## AlPdV6 in Pm-3, cubic, neutral vacancy on the vanadium sublattice (v_V), 32-atom simulation cell
HSE results
density of electronic states g(E) within roughly 0.4 eV on either side of the Fermi level: 0.832 states/eV per atom

## As2Ga3P in Cmc2_1, orthorhombic
GGA-PBEsol results
volume: 21.8 Å³ per atom

## NbSnY in P4/nmm, tetragonal
MS1 results
remark: doubtful: it includes the strain energy of another functional's geometry
formation energy per atom: -0.54 eV/atom

## ordered BaGa0.5Al0.5 in R3m, rhombohedral, Cd-on-Ga substitution (CdGa), site fraction 1/7
HSE results
substitutional energy: 0.74 eV

## Mg3Y4Bi in R-3m, (10-10) surface, 7.7 Å film
HSE results
density of electronic states g(E) within roughly 0.2 eV on either side of the Fermi level: 0.817 states/eV per atom

## lead(II) selenide in Cmcm, orthorhombic
PET-OMAD-S (machine-learned potential) results
volume: 28.8 Å³ per atom
experiment: PbSe (Fm-3m): volume = 28.67 Å³/atom (298 K, diffraction)

## NbS2Te2W in Cm, monoclinic
HSEsol results
density of electronic states g(E) within roughly 0.4 eV on either side of the Fermi level: 0.423 states/eV per atom

## potassium dichloroiodate(I) in C2/c, monoclinic, neutral K self-interstitial (K_i), 32-atom simulation cell
LDA results
total magnetic moment per cell: 1 Bohr magnetons
largest local spin magnetic moment μ_spin: 0.181 Bohr magnetons

## Cd5SSe3Te in Cm, monoclinic
GGA-PBEsol results
volume: 22.6 Å³ per atom

## C4Ta2WZr in C2/m, monoclinic
r²SCAN results
θ_D from the mean sound velocity: 594.5 K

## CrIr8 in I4/mmm, tetragonal, Au-on-Ir substitution (AuIr) (next to 1 Cr and 11 Ir), site fraction 1/24
r²SCAN+rVV10+SOC results
remark: doubtful: it includes the strain energy of another functional's geometry
substitutional energy: 1.16 eV

## CdHg2S2Se in Cmc2_1, orthorhombic, Cl-on-Se substitution (ClSe), site fraction 1/6
HSE results
remark: doubtful: it includes the strain energy of another functional's geometry
substitutional energy: 0.14 eV

## AgCa4Pd in P4/mcc, tetragonal, Pt-on-Pd substitution (PtPd), site fraction 1/4
AM05 results
density of electronic states g(E) within roughly 0.4 eV on either side of the Fermi level: 0.667 states/eV per atom

## Cd2STe in P3m1, neutral Te interstitial, 36-atom cell, from the pure elements
LDA results
remark: doubtful: it includes the strain energy of another functional's geometry
ΔE_f: 1.01 eV

## AuMg2Sn(110) slab in P4/mmm, tetragonal, thickness t = 11.5 Å
r²SCAN results
vacuum work function: 4.01 eV

## Ca2Cu2Y in P4/mbm, tetragonal, neutral interstitial O atom (O_i), supercell size: 30 atoms, reference: pure elements
GGA-PBEsol results
ΔE_f: -5.82 eV